DFT results

crystal & space group & theory & calculated band gap E$_{g}$ [eV] & experimental value \\
\hline
HfNi5 & Cmmm & hybrid DFT (HSE06) & 0.00 & - \\
platinum diantimonide (PtSb$_{2}$) & #58 & hybrid DFT (HSE06) & 0.00 & PtSb2 (Pa-3): band gap = 0.07 eV (295 K) \\